Computed values

At the GGA-PBEsol level, orthorhombic TaNbO5 in No. 31 (-3% biaxial strain in the (001) plane) shows an average volume per atom of 13.4 Å^3/atom.
According to GGA-PBE, TiTaWMo in Cmm2 has an electronic DOS in a window of about ±0.2 eV centered on the Fermi energy of 1.117 states/eV per atom.
According to GGA-PBE, tetragonal SnCd3Se2Te2 in No. 99 has an electronic DOS in a window of about ±0.2 eV centered on the Fermi energy of 0.255 states/eV per atom.
At the SCAN level, SnSi2Ge3 in P3m1 (+1.6% uniaxial strain along [1-100]) shows an electronic DOS in a window of about ±0.2 eV centered on the Fermi energy of 0.025 states/eV per atom.
At the r²SCAN level, Fe2Se3O9 in P63/m (-1.5% uniaxial strain along [0001]) (remark: not the ground state) shows a max. atomic spin moment m_s of 4.115 μ_B, a strain energy per atom of 1.257 meV/atom and a uniaxial stress σ (positive in tension) of -1.646 GPa.
According to PW91, ZnGeN2 in R3m (-1.6% biaxial strain in the (0001) plane) has a strain energy per atom of 6.620 meV/atom and a mean in-plane normal stress in the tension-positive convention of -5.554 GPa.
According to LDA, monoclinic SnGe4Se5 in No. 8 (-2% biaxial strain in the (001) plane) has a strain energy per atom of 5.944 meV/atom and a mean in-plane normal stress in the tension-positive convention of -2.132 GPa.
According to GGA-PBEsol, tetragonal Rb2CaZnF6 in No. 123 (remark: doubtful) has a directionally averaged hole effective mass (harmonic mean) of 1.892 m_e.
At the PBE0@PBE level, cubic SnSi3C4 in No. 215 (+0.5% uniaxial strain along [111]) (remark: doubtful: the k-points may have missed a band edge, or a crossing of bands) shows a computed energy gap of 3.13 eV.
At the rev-vdW-DF2 level, trigonal Hf2Se3Te in No. 164 (P-3m1 order with 25% unlike pairs) (remark: doubtful: it includes the strain energy of another functional's geometry) shows a ΔE_f of -1.28 eV atom⁻¹.
At the LDA level, rhombohedral BeMg3Hg3S7 in No. 160 (+0.5% biaxial strain in the (0001) plane) shows a strain perpendicular to the (0001) plane of -0.438 %.
According to GGA-PBE, orthorhombic SmMn5Ga7 in No. 44 has an average volume per atom of 15.2 Å^3/atom.
At the PBE+U level, orthorhombic KGdF4 shows an average volume per atom of 15.0 Å^3/atom.
According to PBE+D3(BJ), trigonal PdTeSe in No. 156 (+3% biaxial strain in the (0001) plane, other dimensions held) has an electronic DOS in a window of about ±0.2 eV centered on the Fermi energy of 0.447 states/eV per atom, a strain energy per atom of 21.43 meV/atom and a mean in-plane normal stress in the tension-positive convention of 5.035 GPa.
Experiment gives unstrained Ge2SSe (alloy, Pnma) a band gap of 1.28 eV (optical absorption). At the GW (G0W0 from PBE) level, orthorhombic Ge2SSe in No. 31 (+1.2% shear strain between [100] and [001]) shows a computed energy gap of 1.36 eV.
According to r2SCAN+D3(BJ), SnTaSe2Te2 in Cm (remark: doubtful: the average over energy may be far from the value at the Fermi level itself, and can even change the other way) has an electronic DOS in a window of about ±0.4 eV centered on the Fermi energy of 0.508 states/eV per atom.